Q: What does PBEsol give for CsYTe2 [R3m] (on the lattice of CsBiTe2)?
A: The theoretical Eg is 1.39 eV.

Task: estimate the r2SCAN result for LaBiFeAlO6 [R3] (remark: not the ground state).
Answer: minimum optical phonon frequency ω_min at the Γ point (imaginary modes negative) 88.37 cm⁻¹

Task: estimate the PBEsol+U result for LiVSe3 [Cm] (remark: doubtful).
Answer: electron effective mass m* 1.52 m_e

Task: estimate the HSE06+BSE result for tetragonal LaVO4 [I41/amd] (at 1.5 GPa) (remark: doubtful).
Answer: lowest direct exciton binding energy 1.035 eV, lowest dipole-allowed exciton energy 4.028 eV and n(589 nm) with excitonic effects 2.112

Q: What does r²SCAN+rVV10 give for La2PtCuC [P4/mmm]?
A: The atomic volume is 21.9 A^3/atom.

Q: What does PBEsol+DMFT give for TiNb2C2 [Immm]?
A: The largest persistent d-electron local moment in the paramagnet is 0.094 μ_B, the max. d-shell μ_inst is 1.679 μ_B and the quasiparticle mass renormalisation is 1.099.

Task: estimate the B1WC result for Li2HgSiS3Se [Cm].
Answer: theoretical minimum direct band gap 2.833 eV

Task: estimate the MACE-MPA-0 (machine-learned potential) result for TiNbWN3 [P-6].
Answer: Hill-averaged shear modulus GH 146.9 GPa, aggregate Young's modulus Y (VRH) 387.7 GPa, elastic constant C11 554.7 GPa, elastic constant C12 239.9 GPa, elastic constant C13 232.5 GPa and elastic constant C33 722.9 GPa

Q: What does HSE06 give for Cd4SSeTe2 [Pmm2]?
A: The theoretical Eg is 0.00 eV.

Task: estimate the PBEsol result for Ba2CuO2F [R-3m] (+1% biaxial strain in the (0001) plane).
Answer: minimum optical phonon frequency ω_min at the Γ point (imaginary modes negative) 46.68 cm⁻¹, average high-frequency dielectric constant 3.742, long-wavelength index of refraction (isotropic average) 1.935 and optical birefringence (extraordinary minus ordinary) -0.131

Task: estimate the HSE06+D3 result for ZrSe2Br2 [C2/m] (-1.2% biaxial strain in the (001) plane).
Answer: atomic volume 27.9 A^3/atom

Q: What does PET-OMAD-S (machine-learned potential) give for TiAl5 [R-3c]?
A: The E_form is -0.21 eV atom⁻¹.

Task: estimate the PET-OMAD-S (machine-learned potential) result for CdI2-type PdTe2.
Answer: Hill-averaged shear modulus GH 28.11 GPa, aggregate Young's modulus Y (VRH) 75.04 GPa, elastic constant C11 130.9 GPa, elastic constant C12 52.82 GPa, elastic constant C13 58.14 GPa and elastic constant C33 91.02 GPa

Task: estimate the LDA result for SrC2 [C2/m].
Answer: atomic volume 18.1 A^3/atom
Measurements on SrC2 (I4/mmm) find a volume of 19.09 Å³/atom (diffraction).

Task: estimate the HISS result for Mn3Si [Pm-3n] (remark: doubtful).
Answer: atomic volume 16.0 A^3/atom
When Mn3Si (Fm-3m) is measured, the volume is 11.67 Å³/atom (diffraction).

Task: estimate the MACE-MPA-0 (machine-learned potential) result for CaIn2SnO6 [R3].
Answer: atomic volume 13.5 A^3/atom